Simulation summary

According to LAK, TiZrOSe in P-6m2 has a V/N of 15.3 Å³/atom. At the r2SCAN0 level, ordered Hg0.25Zn0.75O in P-4m2 shows a calculated band gap of 1.93 eV. At the PBEsol+SOC level, In2AlCo4Ge in Pmmm shows a DOS within ~0.2 eV of EF of 0.529 states/eV per atom, a maximum spin magnetic moment on a single atom of 0.585 Bohr magnetons and a maximum absolute local orbital moment of 0.036 Bohr magnetons. According to HSE06 hybrid DFT, M-TaYO4 has a calculated direct band gap of 5.912 eV. Experiment gives TaYO4 (C2/c) an optical gap of 5.0 eV (single crystal, absorption edge from Tauc plots of polarized transmittance). According to r2SCAN+rVV10, IrRuSc2 in Cmmm has a V/N of 16.2 Å³/atom. At the AM05 level, CuAgCa in P4/nmm (remark: doubtful: it includes the strain energy of another functional's geometry) shows an E_form of -0.07 eV per atom. According to PET-MAD-S 1.6 (machine-learned potential), Si4GeC3 in P-43m (+0.8% biaxial strain in the (001) plane) (remark: without LO-TO splitting) has a highest-frequency Γ mode without LO–TO splitting of 699 1/cm. According to MACE-MPA-0 (machine-learned potential), Pd2Si in Fm-3m (remark: without LO-TO splitting) has a highest-frequency Γ mode without LO–TO splitting of 293 1/cm. At the TASK level, CdB2SiO6 in R-3 shows an electron effective mass of 0.63 m_e. According to r2SCAN meta-GGA, ordered Sr0.5Ca0.5S in R-3m (+3% (10-10) biaxial strain) has a lattice constant a of 4.127 Å, a length of lattice vector c of 20.98 Å, a calculated density of 3.017 g cm⁻³, a mean nearest-neighbour distance of 2.915 Å, a shortest S–neighbor distance in the first coordination shell of 2.885 Å and a longest S bond length in the first coordination shell of 3.045 Å. At the r2SCAN+D3(BJ) level, In2CdTe2Se2 in C2 shows an E_form of -0.59 eV per atom. According to SevenNet-0+D3(BJ) (machine-learned potential), CaS2O6 in R3 has a Hill-averaged shear modulus GH of 8.64 GPa, a Young's modulus (Voigt–Reuss–Hill average) of 21.78 GPa, an elastic constant C11 of 33.16 GPa, an elastic constant C12 of 15.44 GPa, an elastic constant C13 of 1.81 GPa and an elastic constant C33 of 33.52 GPa. At the PET-OMAD-S (machine-learned potential) level, MoP2 in C2/m (remark: without LO-TO splitting) shows a highest-frequency Γ mode without LO–TO splitting of 455 1/cm. At the DFT (PBEsol) level, rhombohedral Ir3Te8 shows a DOS within ~0.4 eV of EF of 0.333 states/eV per atom, a Hill-averaged shear modulus GH of 56.08 GPa, a Young's modulus (Voigt–Reuss–Hill average) of 136.1 GPa, an elastic constant C11 of 145.6 GPa, an elastic constant C12 of 42.41 GPa and an elastic constant C13 of 47.71 GPa. According to r2SCAN meta-GGA, AlZn2Ca in R-3m (fixed CaCu2Al cell) has an intrinsic resistivity at 300 K of 17.3 uOhm cm. According to SevenNet-0+D3(BJ) (machine-learned potential), isokite (MgCaPO4F) has a V/N of 11.5 Å³/atom.